Q: What does r2SCAN give for ordered Cd0.2Hg0.4Zn0.4Se (I-4m2) (+2% biaxial strain parallel to (001))?
A: The average volume per atom is 26.8 A^3/atom.

Task: estimate the r²SCAN+D3(BJ) result for C2BiO3 (C2/m) (-1.6% biaxial strain parallel to (100)) (remark: without LO-TO splitting).
Answer: top zone-centre optical mode 1825 cm^-1

Q: What does r2SCAN give for Fe4AlGa3Ge4 (I4mm)?
A: The ρ_calc is 7.347 g cm⁻³, the mean NN distance is 2.444 Å, the unit cell dimension a is 5.590 Å, the cell parameter along the c axis is 10.85 Å, the Al–neighbour distance averaged over the 10 closest atoms is 2.643 Å and the Ga–neighbour distance averaged over the 10 closest atoms is 2.659 Å.

Q: What does HSE06 give for ordered Mg0.25Cd0.75S0.75Se0.25 (P3m1) (under 1 GPa) (remark: without LO-TO splitting)?
A: The top zone-centre optical mode is 329 cm^-1.

Q: What does WC give for Ta2NbN3 (P-62c)?
A: The average DOS within approximately ±0.4 eV of the Fermi level is 0.122 states/eV per atom.

Task: estimate the PBEsol result for LiBaGaSb2 (I-4m2).
Answer: average volume per atom 27.0 A^3/atom

Task: estimate the r2SCAN result for Cu2InGaSeS3 (Cm).
Answer: ρ_calc 4.903 g cm⁻³, mean NN distance 2.333 Å, unit cell dimension a 7.789 Å, b-axis length 7.748 Å, cell parameter along the c axis 6.697 Å and angle between the a and c axes of the conventional cell 125.3 °

Task: estimate the r²SCAN+D3(BJ) result for Nb2Te (P4/nmm).
Answer: average DOS within approximately ±0.4 eV of the Fermi level 0.604 states/eV per atom and maximum phonon frequency at Γ (simulation cell) 244.7 cm^-1

Q: What does BLYP give for BaAuZn2Ga (I4mm) (remark: doubtful: it includes the strain energy of another functional's geometry)?
A: The enthalpy of formation is -0.47 eV per atom.

Task: estimate the HSE12 result for Cs3BrI2 (P-3m1).
Answer: average volume per atom 56.0 A^3/atom

Q: What does PET-MAD-S 1.6 (machine-learned potential) give for Ag2MgSnCl6 (R3)?
A: The elastic stiffness coefficient c44 is 10.60 GPa, the Voigt-Reuss-Hill Poisson ratio ν_VRH is 0.394, the isotropic aggregate VP is 3.643 km/s, the polycrystalline transverse sound velocity is 1.526 km/s and the θD^el is 176.4 K.

Task: estimate the LDA result for PdGeTe4 (P2/m).
Answer: average volume per atom 25.2 A^3/atom

Task: estimate the r2SCAN result for Ba2CaSnTe4 (P2/m).
Answer: average volume per atom 38.2 A^3/atom

Task: estimate the MACE-MPA-0 (machine-learned potential) result for MoIr5 (Cmmm) (remark: without LO-TO splitting).
Answer: top zone-centre optical mode 182 cm^-1

Task: estimate the HISS result for Mg2Hg2S3Se (R3m) (-3% biaxial strain in the (11-20) plane).
Answer: average volume per atom 24.0 A^3/atom

Q: What does HSE06 give for TiCu2Al (Fm-3m) (+1.5% [110] uniaxial strain) (remark: without LO-TO splitting)?
A: The top zone-centre optical mode is 301 cm^-1.

In the lab, BaZn2As2 (Pnma) shows a volume of 23.19 Å³/atom (diffraction).
Task: estimate the rSCAN result for β-BaZn2As2 (I4/mmm).
Answer: average volume per atom 23.0 A^3/atom

Q: What does PBEsol give for tetragonal GeP?
A: The average DOS within approximately ±0.2 eV of the Fermi level is 0.200 states/eV per atom, the Fermi-surface average of vF is 15.17 10⁵ m/s, the G_Hill is 60.97 GPa, the Young's modulus (Voigt–Reuss–Hill average) is 148.8 GPa, the elastic stiffness coefficient c11 is 235.6 GPa and the elastic stiffness coefficient c12 is 55.04 GPa.

Q: What does optB88-vdW give for Sc2SeI4 (I4/mmm)?
A: The average DOS within approximately ±0.2 eV of the Fermi level is 1.336 states/eV per atom.

Q: What does r2SCAN give for ordered Cd0.2Hg0.4Zn0.4S (Imm2) (using the CdHg2Zn2Se5 cell parameters)?
A: The mean NN distance is 2.564 Å and the average distance from the S site to its 4 nearest neighbors is 2.586 Å.

Q: What does HSE06 give for Na2SrSbH (P4/mmm) (using the Na2CaSbH cell parameters)?
A: The calculated minimum vertical band gap is 1.696 eV.

Q: What does rVV10 give for N2S3O2 (C2/c) (under 4 GPa)?
A: The lowest optical-branch frequency at the BZ center (negative for an imaginary mode) is 51.35 cm^-1.

Q: What does r2SCAN give for LaRh2ZnIn2 (Cccm) (remark: doubtful: the cell and its end members may not have kept one structure)?
A: The excess enthalpy over a mechanical mixture of P6/mmm LaRh2Zn3 and P6/mmm LaRh2In3 is 12.22 meV atom⁻¹.

Task: estimate the HSE06 result for Sr2Ir2AlSi (P4mm) (-1.5% biaxial strain parallel to (001)).
Answer: average volume per atom 23.9 A^3/atom

Q: What does PBEsol give for BeCdHgSe3 (Cm)?
A: The hole effective mass (harmonic mean over directions) is 0.163 m₀, the G_Hill is 21.94 GPa, the Young's modulus (Voigt–Reuss–Hill average) is 58.48 GPa, the Voigt-Reuss-Hill Poisson ratio ν_VRH is 0.333 and the isotropic aggregate VP is 3.681 km/s.

Q: What does PBEsol give for Na2LiPO4 (I-42m)?
A: The hole effective mass (harmonic mean over directions) is 3.493 m₀, the G_Hill is 21.58 GPa, the Young's modulus (Voigt–Reuss–Hill average) is 57.64 GPa, the elastic stiffness coefficient c11 is 75.65 GPa and the elastic stiffness coefficient c12 is 37.68 GPa.

Task: estimate the r2SCAN result for Sr2CoAuN (P4/mmm).
Answer: average DOS within approximately ±0.2 eV of the Fermi level 0.422 states/eV per atom

Task: estimate the B1WC result for Mg3BiClI2 (Pm).
Answer: average volume per atom 36.2 A^3/atom

Q: What does r2SCAN give for Zr6Ga2Al (P-62m)?
A: The average volume per atom is 20.9 A^3/atom.

Q: What does SevenNet-0 (machine-learned potential) give for YLu3Sb2Se2 (Cm) (using the YLu3Sb2Te2 cell parameters) (remark: without LO-TO splitting)?
A: The top zone-centre optical mode is 133 cm^-1.

Task: estimate the PBEsol result for In2BSb3 (P3m1).
Answer: elastic stiffness coefficient c44 21.58 GPa, Voigt-Reuss-Hill Poisson ratio ν_VRH 0.321, empirical-model Hv 3.103 GPa, isotropic aggregate VP 3.657 km/s, polycrystalline transverse sound velocity 1.879 km/s and θD^el 204.4 K

Q: What does LDA give for CaMg2Ga2 (I4/mmm)?
A: The calculated band gap is 0.00 eV.